With revPBE, we obtain for the (110) surface of B2 ScAg (Pm-3m) (12.0 Å film) (remark: doubtful: it includes the strain energy of another functional's geometry) an E_surf of 1.04 J/m^2.
Calculations on MgGeN2 (P3m1) with PBE0 yield a theoretical largest spacing between adjacent energy levels near the Fermi level of 2.158 eV and a theoretical highest occupied to lowest unoccupied eigenvalue gap of 2.158 eV. When MgGeN2 (Pna21) is measured, the band gap is 4.28 eV (film, optical transmittance).
With PBE, we obtain for the (100) surface of beta-Ga2O3 (C2/m) (17.9 Å film) (remark: doubtful: it includes the strain energy of another functional's geometry) an E_surf of 0.43 J/m^2.
With optB86b-vdW, we obtain for TaNbO₃Se (P31m) (remark: doubtful: it includes the strain energy of another functional's geometry) a ΔE_mix vs. P3m1 Ta₂O₃Se and P3m1 Nb₂O₃Se of -2.748 meV per atom.
With PBE, we obtain for BiSb₃Sn₄O₁₄ (R3̄m) a cell volume per atom of 13.8 Å^3/atom.
Calculations on ScGaN₂(112̄0) surface (P3m1) (6.7 Å slab) with PBE yield an average nearest-neighbour interatomic distance of 1.956 Å, a geometric slab thickness excluding atomic radii of 5.320 Å and a closest atom–atom distance of 1.871 Å.
Calculations on Al₃GaAs₂Sb₂ (P3m1) with PBEsol yield a formation energy from the elements of -0.21 eV/atom.
Calculations on hexagonal GST124 (R3̄m) with PBE yield a formation energy from the elements of 0.01 eV/atom. In experiments on it, the formation enthalpy is -79.14 kJ/mol (layered tetradymite-like, 298 K, silver-saturated, extrapolated from 455-505 K, EMF of galvanic cells).
With PBE+D3(BJ), we obtain for GaAlB₂N₄(010) surface (Cm) (4.2 Å slab) a theoretical minimum direct band gap of 1.542 eV.
Calculations on a (110) thin film of calcium (~10 Å thick, outermost Ca replaced by Ba) with PBEsol yield an E_vac − EF of 2.41 eV.
With HSE06, we obtain for silicon on the gallium site (Si_{Ga}) in InGaS₂ (P6₃mc) (12.5% Si doping, +1.5% biaxial strain in the (0001) plane) (remark: doubtful) a net spin magnetisation per cell of 0.500 μ_B and a maximum atom-resolved spin moment of 0.037 μ_B.
Calculations on TaTi(110) surface (Pm3̄m) (11.6 Å slab) with PW91 yield a DOS near EF (about ±0.2 eV) of 1.826 states/eV per atom.
With PBE+rVV10L, we obtain for an atomically thin sheet of WSeTe (P3̄m1) (1 monolayer) (remark: doubtful) an E_vac − E_CBM of 3.86 eV.
With PBE, we obtain for GeS2 (P3221) a cell volume per atom of 24.3 Å^3/atom. In experiments on GeS2 (I-42d), the volume is 22.88 Å³/atom (diffraction).
Calculations on Au substituting for Pt in Rb2PtCl4 (P4/mmm) (1 in 4) with PBEsol yield a theoretical largest spacing between adjacent energy levels near the Fermi level of 0.885 eV and a theoretical highest occupied to lowest unoccupied eigenvalue gap of 0.298 eV.
With LDA, we obtain for a sheet of MnBi2Te4 (R-3m) (1 layer) (remark: not the ground state) an E_vac − E_VBM of 4.86 eV.
With LDA, we obtain for the (11-20) surface of ZrMoN2 (P-6m2) (5.9 Å film) a theoretical bandgap energy of 0.00 eV.
With PET-OMat-S (machine-learned potential), we obtain for ScAlN₂(101̄0) surface (R3̄m) (5.3 Å slab) an E_surf of 2.28 J/m^2.
With PBEsol, we obtain for Mg₂Ag(001) surface (I4/mmm) (15.1 Å slab) an average nearest-neighbour interatomic distance of 2.819 Å, a geometric slab thickness excluding atomic radii of 13.53 Å and a closest atom–atom distance of 2.798 Å.
With PBEsol, we obtain for HfZrTiGeO₈ (I4̄) a formation energy from the elements of -3.06 eV/atom.
Calculations on Mn₂Au₅ (C2/m) with PBEsol yield a DOS near EF (about ±0.2 eV) of 0.345 states/eV per atom, a DOS spin polarization near EF of -13.44 % and a maximum atom-resolved spin moment of 3.809 μ_B.
With PBEsol, we obtain for Fe₂CoPd(110) surface (P4/mmm) (3.8 Å slab) a DOS near EF (about ±0.2 eV) of 0.922 states/eV per atom and a maximum atom-resolved spin moment of 2.886 μ_B.
With PET-OMat-S (machine-learned potential), we obtain for In₂AlNP₂ (P3m1) (remark: without LO-TO splitting) a highest phonon wavenumber at q = 0 (without LO–TO splitting) of 482 cm-1.
With PET-OMat-S+D3(BJ) (machine-learned potential), we obtain for zinc germanium nitride(112̄0) surface (R3m) (8.1 Å slab) an E_surf of 1.53 J/m^2.